First-principles data

According to HSE06@PBE, Lu2TaNbO8 [C2] has a theoretical band gap of 5.66 eV.
At the DFT (PBE) level, Ta2CSi [No. 59] (under 3 GPa pressure) shows an average volume per atom of 14.0 Å^3/atom.
According to DFT (PBEsol), Al6P4SbAs [No. 8] has a formation enthalpy of -0.45 eV atom⁻¹.
According to r2SCAN meta-GGA, Ge3Si2C [I-4m2] (remark: doubtful) has an average DOS within approximately ±0.2 eV of the Fermi level of 0.023 states/eV per atom.
At the DFT (PBEsol) level, ordered Ge0.5Si0.5O2 [No. 14] (remark: doubtful) shows a harmonic mean of the directional hole effective masses of 1.316 m_e.
At the DFT (PBE) level, SrLa3Co4P4 [P4mm] shows an average volume per atom of 21.3 Å^3/atom.
Experiment gives unstrained CoGa3 (P42/mnm) a volume of 15.64 Å³/atom (diffraction). At the DFT (PBE) level, CoGa3 [P42/mnm] (-1% uniaxial strain along [100]) shows an average volume per atom of 15.9 Å^3/atom.
According to CHGNet 0.3.0 (machine-learned potential), ordered Ga0.25Al0.75N [No. 215] (sheared by +3.6% between the [001] and [110] axes) has a strain energy Es of 4.712 meV atom⁻¹ and a shear stress τ of 3.776 GPa.
At the DFT (PBE) level, ordered Sc0.5In0.5N [No. 166] shows an effective mass of electrons of 0.72 m_e.
At the BLYP level, Cu6SnSb [No. 25] (remark: doubtful: it relaxed to a cell whose proportions differ from the given one's by over 8%) shows a formation enthalpy of 0.16 eV atom⁻¹.
According to DFT (PBE), WSn2 [No. 181] has an average volume per atom of 19.8 Å^3/atom.
According to rVV10, NiPS3 (nickel phosphorus trisulfide) [No. 12] ((001) biaxial strain, ε = +0.75%) has a maximum distance from Ni to its first-shell neighbors of 2.476 angstrom and a strain component in the direction normal to (001) of -0.350 %.
According to r2SCAN meta-GGA, Zr2HfN3 [No. 71] (same cell size and shape as Zr2TiN3) has an average DOS within approximately ±0.2 eV of the Fermi level of 0.296 states/eV per atom.
At the LDA (VWN) level, Ca3PbF8 [Pm-3m] shows a harmonic mean of the directional hole effective masses of 2.374 m_e.
At the DFT (PBE) level, SnGe3 [P-4m2] (P-4m2 order) shows an average DOS within approximately ±0.4 eV of the Fermi level of 0.086 states/eV per atom.
At the DFT (PBE) level, HgZn2Sn3P6 [No. 115] ((110) biaxial strain, ε = +2%) shows a theoretical band gap of 0.00 eV.